DFT results

With SevenNet-0 (machine-learned potential), we obtain for GeSiO4 in I-4m2 (on the lattice of SnSiO4) (remark: without LO-TO splitting) a top zone-centre optical mode of 745 cm-1.
With GGA-PBE, we obtain for 2H-silicon carbide (uniaxial [1$\bar{1}$00] strain of -3%) (remark: without LO-TO splitting) a top zone-centre optical mode of 828 cm-1. Experiment gives unstrained SiC (3-layer polytype, F-43m) a highest zone-centre phonon of 795 cm⁻¹ (Raman).
Calculations on half-Heusler ZrCoBi (uniaxial [110] strain of -1.5%) with GGA-PBEsol (remark: without LO-TO splitting) yield a top zone-centre optical mode of 230 cm-1.
Calculations on W$_6$AlSi in Pm$\bar{3}$, no. 200 with SevenNet-l3i5 (machine-learned potential) (remark: without LO-TO splitting) yield a top zone-centre optical mode of 350 cm-1.
With GFN1-xTB (tight binding), we obtain for Nb4Se3 in R-3m (remark: without LO-TO splitting) a top zone-centre optical mode of 288 cm-1.
With r²SCAN, we obtain for TiSiC$_2$ in P3m1, no. 156 (remark: without LO-TO splitting) a top zone-centre optical mode of 842 cm-1.
Calculations on Pb$_4$C$_3$Ge in P$\bar{4}$3m, no. 215 with MACE-MPA-0 (machine-learned potential) (remark: without LO-TO splitting) yield a top zone-centre optical mode of 377 cm-1.
Calculations on α-GeTe in R3m (+2.25% biaxial strain in the (0001) plane, other dimensions held) with PET-OMAD-S (machine-learned potential) (remark: without LO-TO splitting) yield a top zone-centre optical mode of 112 cm-1. Measurements on unstrained GeTe (rhombohedral, R3m) find a highest zone-centre phonon of 122 cm⁻¹ (A1 mode, Raman).
Calculations on MoZrSe$_4$ in P$\bar{6}$m2, no. 187 (biaxial ε$_∥$ = +1%, (0001) plane) with rev-vdW-DF2 (remark: without LO-TO splitting) yield a top zone-centre optical mode of 295 cm-1.
Calculations on TaNbN$_2$ in P$\bar{6}$m2, no. 187 with PET-OMAD-S (machine-learned potential) (remark: without LO-TO splitting) yield a top zone-centre optical mode of 663 cm-1.
Calculations on LuBi$_2$O$_4$Cl in P4/mmm, no. 123 (-1.5% (001) biaxial strain, out-of-plane dimension fixed) with GGA-PBE (remark: without LO-TO splitting) yield a top zone-centre optical mode of 551 cm-1.
Calculations on TaNb$_5$AsP$_5$ in Cm, no. 8 with PET-MAD-S 1.6 (machine-learned potential) (remark: without LO-TO splitting) yield a top zone-centre optical mode of 382 cm-1.
Calculations on α-zirconium in P6$_3$/mmc, no. 194 (uniaxial [0001] strain of +1%) with EAM (force field) (remark: without LO-TO splitting) yield a top zone-centre optical mode of 182 cm-1.
With GGA-PBEsol, we obtain for TlGaPAs in Pmm2 (-1% uniaxial strain along [001]) (remark: without LO-TO splitting) a top zone-centre optical mode of 312 cm-1.
With PET-OMat-S (machine-learned potential), we obtain for Co$_3$NiV$_8$ in Pm$\bar{3}$m, no. 221 (remark: without LO-TO splitting) a top zone-centre optical mode of 277 cm-1.
Calculations on Ta8C5 in R-3m with SevenNet-0 (machine-learned potential) (remark: without LO-TO splitting) yield a top zone-centre optical mode of 672 cm-1.
With LDA, we obtain for MgO$_2$ (magnesium peroxide) in Pa$\bar{3}$, no. 205 (+1% (110) biaxial strain, out-of-plane dimension fixed) (remark: without LO-TO splitting) a top zone-centre optical mode of 919 cm-1.
With r²SCAN, we obtain for B1 rubidium iodide (remark: without LO-TO splitting) a top zone-centre optical mode of 75 cm-1. In the lab, RbI (Fm-3m) shows a highest zone-centre phonon of 76 cm⁻¹ (film, far-infrared transmission).
Calculations on NbN (niobium nitride) in Fm$\bar{3}$m, no. 225 with GGA-PBE (remark: without LO-TO splitting) yield a top zone-centre optical mode of 384 cm-1.
Calculations on SbScSe$_2$Te in R3m, no. 160 with SevenNet-l3i5+D3(BJ) (machine-learned potential) (remark: without LO-TO splitting) yield a top zone-centre optical mode of 238 cm-1.
Calculations on NaSrIn3P4 in P-43m with GGA-PBE (remark: without LO-TO splitting) yield a top zone-centre optical mode of 346 cm-1.
With MACE-MPA-0+D3(BJ) (machine-learned potential), we obtain for ZnTeO$_4$ in F$\bar{4}$3m, no. 216 (remark: without LO-TO splitting) a top zone-centre optical mode of 830 cm-1.
Calculations on fluorite-type niobium dihydride in Fm$\bar{3}$m, no. 225 with GGA-PBEsol (remark: without LO-TO splitting) yield a top zone-centre optical mode of 1307 cm-1.
Calculations on AgCu2Al in F-43m with PET-OMat-S (machine-learned potential) (remark: without LO-TO splitting) yield a top zone-centre optical mode of 248 cm-1.